First-principles data

1. corundum-type V2O3 (space group R-3c), Mn substituting for V, 25% Mn: MS2 (remark: doubtful: the run may have ended in a false, metastable or unconverged electronic or spin state) density of states within about 0.4 eV of the Fermi level 0.623 states/eV per atom, spin polarisation near the Fermi level 15.76 %, net spin moment of the cell 6.342 μB, largest spin moment on one atom 1.717 μB
2. Bi8Ni3La4 (space group P-4m2), lead atom occupying a bismuth lattice site (Pb(Bi)) (site 2 of 4), 1/16 substitution: r2SCAN+rVV10+SOC density of states within about 0.4 eV of the Fermi level 0.666 states/eV per atom
3. RuAuZn2 (space group P4/mmm), neutral Au vacancy, 32-atom cell, from the pure elements: DFT-HSE06 (remark: doubtful: it includes the strain energy of another functional's geometry) formation energy 1.41 eV
4. FePdNi2B2 (space group Fmm2): DFT-PBEsol density of states within about 0.4 eV of the Fermi level 0.767 states/eV per atom, spin polarisation near the Fermi level -27.24 %, largest spin moment on one atom 1.876 μB
5. Zn12Hg3S3As2Se10 (space group Cm), long dopant–dopant distance: r2SCAN+D4 (remark: doubtful: the reference from which the result counts may be unsound) interaction energy of the pair (negative for attraction) -0.307 eV
6. ZnNiY2 (space group Fm-3m), (110) facet, 9.7 Å slab: DFT-HSE06 computed band gap 0.00 eV
7. Mg3Cd2HgS6 (space group Cm), neutral Mg vacancy (site 1 of 3), 36-atom cell: DFT-r2SCAN mean outward shift of the defect site's first shell of neighbours 0.073 Å, largest shift of a host atom 0.117 Å
8. InSb (indium antimonide) (space group P4/nmm): DFT-r2SCAN (remark: doubtful: it relaxed to a cell whose proportions differ from the given one's by over 8%) volume 30.0 Å³/atom; vs observed: InSb (F-43m): volume 33.85 Å³/atom (diffraction)
9. SrSbS2I (space group P21/m): DFT-PBEsol shortest distance between two atoms 2.424 Å
10. Nb6Mo5Ge (space group C2/m), Ta substituting for Mo (site 3 of 3), 1 in 10: SevenNet-0 (machine-learned potential) substitution energy 0.19 eV
11. Cr6Ti7 (space group R-3m): DFT-PBEsol formation energy 0.00 eV/atom
12. Cs2PuO2Cl4 (space group C2/m): DFT-HSE06 computed band gap 2.92 eV